Simulation summary

When Sn4PbSi3 (space group Pmm2) is calculated with PET-OMat-S (machine-learned potential), the shear modulus (Hill average) is 20.45 GPa, the Young's modulus (Hill average) is 53.09 GPa, the Poisson's ratio (Hill average) is 0.298, the longitudinal speed of sound in a polycrystal is 3.696 km/s, the transverse speed of sound in a polycrystal is 1.983 km/s and the elastic Debye temperature is 210.8 K.

Experimentally, GaPO4 (P3121) has a formation enthalpy of -1413 kJ/mol (trigonal). When alpha-gallium(III) phosphate is calculated with LDA (remark: doubtful: it includes the strain energy of another functional's geometry), the formation energy is -2.31 eV per atom.

As measured, NaBr (Fm-3m) has a highest zone-centre phonon of 135 cm⁻¹ (film, far-infrared transmission). We ran PBE+D3(BJ) on rock-salt NaBr (space group Fm-3m) (remark: doubtful; without LO-TO splitting) and found that its highest zone-center phonon is 161 cm⁻¹.

When trigonal Cd1 Mg1 O4 Zn2 (space group P3m1) is calculated with PBE, the hole mass (harmonic mean over directions) is 0.556 m_e.

We ran HSE06@PBE on tetragonal O4 Sn3 Zn1 (space group P4mm) (at 3 gigapascals) and found that its theoretical smallest direct gap is 2.235 eV.

When rhombohedral C2 Ti1 W1 Zr1 (space group R3m) is calculated with PET-OMat-S (machine-learned potential), the shear modulus (Hill average) is 117.0 GPa, the Young's modulus (Hill average) is 295.8 GPa, the elastic constant C11 is 397.4 GPa, the elastic constant C12 is 109.1 GPa, the elastic constant C13 is 125.2 GPa and the elastic constant C33 is 369.3 GPa.

We ran GW (G₀W₀@PBE) on tetragonal lutetium orthotantalate (space group P4̄m2) (remark: doubtful) and found that its theoretical smallest direct gap is 2.422 eV.

When hexagonal Al1 Ga1 In2 O6 (space group P6̄m2) is calculated with SevenNet-l3i5+D3(BJ) (machine-learned potential), the volume is 11.4 Å³ per atom.

When ReC2 (space group P63/mmc) is calculated with r2SCAN, the density of states within about 0.2 eV of the Fermi level is 0.373 states/eV per atom.

When monoclinic Be1 Cd2 Hg1 Se4 (space group Pm) is calculated with HSE06@PBE, the theoretical band gap is 1.25 eV.

When WMoS4 (space group P-6m2) (+1.5% biaxial strain in the (0001) plane) is calculated with LDA, the volume is 17.4 Å³ per atom.

We ran PBE on rhombohedral Al1 P2 Sc1 (space group R3m) and found that its density is 2.371 g/cm³, its mean distance to the nearest neighbour is 2.435 Å, its lattice constant a is 3.993 Å, its lattice constant c is 20.38 Å and its mean distance from the P site to its 4 nearest neighbours is 2.482 Å.

When tetragonal Bi1 O6 Pb2 Ta1 (space group P4/mmm) is calculated with PBEsol, the density of states within about 0.2 eV of the Fermi level is 0.157 states/eV per atom.

We ran LDA on 1T-tantalum disulphide and found that its lowest optical phonon at the zone centre (negative if imaginary) is 232.2 cm⁻¹.

When YHf2Zr (space group Pmm2) (+3.6% uniaxial strain along [001], other dimensions held) is calculated with PBEsol, the lowest optical phonon at the zone centre (negative if imaginary) is 66.29 cm⁻¹.

Measurements on MgSiN2 (wurtzite-derived orthorhombic, Pna21) find a highest zone-centre phonon of 1026 cm⁻¹ (powder, Raman). We ran PBEsol on rhombohedral magnesium silicon nitride (space group R3̄m) (remark: without LO-TO splitting) and found that its highest zone-center phonon is 765 cm⁻¹.